First-principles data

Crystal & Space group & Case & Functional & Remark & Result & observed \\
\hline
gamma-AlTi & - & - & EAM (force field) & without LO-TO splitting & highest zone-center phonon frequency 411 cm-1 & - \\
alpha-Ca & - & at 1.5 GPa & PBEsol & - & Poisson's ratio (Hill average) 0.340; longitudinal speed of sound in a polycrystal 4.309 km/s; transverse speed of sound in a polycrystal 2.123 km/s; elastic Debye temperature 211.8 K & Ca (Fm-3m) at ambient pressure: Poisson's ratio = 0.31 (348 K), transverse speed of sound = 2.49 km/s, Debye temperature = 234 K (calorimetric, low-temperature specific heat); Ca (α (Cu type, fcc), Fm-3m) at ambient pressure: longitudinal speed of sound = 4180 m/s \\
ZnCa₂N₂ & I4/mmm, tetragonal & at 4 GPa & r2SCAN & - & calculated band gap 0.9 eV & ZnCa2N2 (crystalline ZnCa2N2, I4/mmm) at ambient pressure: band gap = 1.6 eV (powder) \\
L10 CuAu & - & at 3 GPa & PBE & - & volume 15 Å³/atom & CuAu (P4/mmm) at ambient pressure: volume = 14.39 Å³/atom (diffraction) \\
C15 W₂Hf & Fd3̄m, cubic & -0.5% uniaxial strain along [111] & PBEsol & - & resistivity times mean free path, ρλ (along c) 14.44 10⁻¹⁶ Ω m²; energy relative to the unstrained cell 0.395 meV/atom; uniaxial stress, positive in tension -1.395 GPa & - \\
NbMoHf₂N₄ & I4̄m2, tetragonal & - & vdW-DF2 & - & density of states within about 0.2 eV of the Fermi level 0.553 states/eV per atom & - \\
Al₂RuCo & P4/mmm, tetragonal & 1 + 1 superlattice & PBEsol & - & phonon-limited resistivity at 300 K 10 μΩ cm & - \\
body-centered cubic Na & - & - & PW91 & - & density of states within about 0.2 eV of the Fermi level 0.459 states/eV per atom; mean Fermi velocity 10.65 10⁵ m/s; Drude plasma energy (mean over directions) 6.021 eV; resistivity times mean free path, ρλ (mean over directions) 14.03 10⁻¹⁶ Ω m² & plasma energy = 5.71 eV (bcc, optical) \\
RbN₃ & P4/mmm, tetragonal & at 8 GPa & r2SCAN & - & calculated band gap 4.2 eV & - \\
AlB2-type TiB₂ & P6/mmm, hexagonal & at 2.5 GPa & PBEsol & - & volume 8 Å³/atom & TiB2 (P6/mmm) at ambient pressure: volume = 8.59 Å³/atom (diffraction) \\
antifluorite K₂Se & - & at 3 GPa & PBEsol & - & bulk modulus 30 GPa & - \\
K₃OI & Pm3̄m, cubic & - & PBEsol+D3(BJ) & - & volume 27 Å³/atom & volume = 29.49 Å³/atom (diffraction) \\
cubic BN & - & +1% biaxial strain in the (111) plane & PBEsol & - & bulk modulus 360 GPa & unstrained BN (cubic, F-43m): bulk modulus = 387 GPa \\
antifluorite Rb₂Se & - & -0.75% biaxial strain in the (001) plane & PBEsol & without LO-TO splitting & highest zone-center phonon frequency 104 cm-1 & - \\
ordered Mg₀.₅Zn₀.₅O & P6̄m2, hexagonal & -3% biaxial strain in the (0001) plane, other dimensions held & optB88-vdW & - & mean electron effective mass 0.26 m_e & - \\
sinoite (Si₂N₂O) & - & +3% uniaxial strain along [010] & PBEsol & - & longest distance from Si to its first shell of neighbours 1.746 Å; mean transverse strain -0.544 % & - \\
zinc-blende ZnS & F4̄3m, cubic & - & GW (G0W0 from PBE) & - & calculated band gap 3.4 eV & band gap = 3.8 eV (zincblende, direct) \\
Be₂C & Fm3̄m, cubic & -1.6% biaxial strain in the (001) plane & PBE & - & energy relative to the unstrained cell 7.424 meV/atom; mean in-plane stress, positive in tension -9.950 GPa & - \\
rock-salt TiN & Fm3̄m, cubic & at 7.5 GPa & PBEsol & - & volume 9 Å³/atom & TiN (Fm-3m) at ambient pressure: volume = 9.49 Å³/atom (diffraction) \\
Ag & Fm-3m & - & optB86b-vdW & - & mean Fermi velocity 14.10 10⁵ m/s & - \\
NaCl-type CaSe & - & - & LDA & - & longitudinal speed of sound in a polycrystal 5.150 km/s; transverse speed of sound in a polycrystal 3.047 km/s; elastic Debye temperature 346.4 K & - \\
tetragonal TiPbO₃ & - & - & r2SCAN & - & lattice constant a 3.866 Å; density 7.709 g/cm³; mean distance to the nearest neighbour 1.994 Å & a = 3.897 Å (tetragonal perovskite, ceramic, X-ray diffraction), density = 7.82 g/cm³ (macedonite, tetragonal perovskite) \\
cubic ZnTe & - & - & PW91 & - & hole mass (harmonic mean over directions) 0.179 m_e & hole mass = 0.6 m_e (zinc blende, single value) \\
gamma-CuTi-type AgZr & - & - & PBE & - & formation energy -0.1 eV/atom & - \\
B1 RbBr & - & at 3 GPa & PBE & - & calculated smallest direct gap 4.627 eV & RbBr (Fm-3m) at ambient pressure: band gap = 7.2 eV \\
CoPtO₂ delafossite & - & +1.5% biaxial strain in the (0001) plane & r2SCAN & - & volume 10 Å³/atom & - \\
LaB₆ & Pm3̄m, cubic & -2.4% biaxial strain in the (001) plane, other dimensions held & PBEsol & - & density of states within about 0.2 eV of the Fermi level 0.122 states/eV per atom; energy relative to the unstrained cell 19.59 meV/atom; mean in-plane stress, positive in tension -13.77 GPa & - \\
zinc-blende ZnSe & F-43m & +1% biaxial strain in the (110) plane & PBEsol on HSE06 bands + SOC & - & electron mobility at 300 K (mean over directions) 777.0 cm²/(V s); electron mobility at 300 K (in the strained plane, on average) 780.4 cm²/(V s); electron mobility at 300 K (normal to the strained plane) 770.2 cm²/(V s); hole mobility at 300 K (mean over directions) 89.93 cm²/(V s); hole mobility at 300 K (in the strained plane, on average) 60.02 cm²/(V s); hole mobility at 300 K (normal to the strained plane) 149.7 cm²/(V s) & ZnSe (F-43m): hole mobility = 28 cm²/(V s) (300 K, undoped); unstrained ZnSe (F-43m): electron mobility = 600 cm²/(V s) (295 K) \\
Al₂GaNP₂ & P3m1, trigonal & -1.5% biaxial strain in the (0001) plane & PBEsol & - & energy relative to the unstrained cell 5.136 meV/atom; mean in-plane stress, positive in tension -3.279 GPa & - \\
SiTaC2 & R-3m & - & WC+SOC & - & density of states within about 0.2 eV of the Fermi level 0.269 states/eV per atom; mean Fermi velocity 6.570 10⁵ m/s & - \\
Nowotny–Juza ZnLiP & - & at 6 GPa & GW (G0W0 from PBE) & - & calculated band gap 1.7 eV & ZnLiP (F-43m) at ambient pressure: band gap = 2.04 eV (direct) \\
ordered In₀.₅Ga₀.₅Sb & P4/mmm, tetragonal & - & MACE-MPA-0 (machine-learned potential) & - & shear modulus (Hill average) 18.48 GPa; Young's modulus (Hill average) 49.16 GPa; elastic constant C11 73.38 GPa; elastic constant C12 54.91 GPa; elastic constant C13 17.03 GPa; elastic constant C33 109.2 GPa & - \\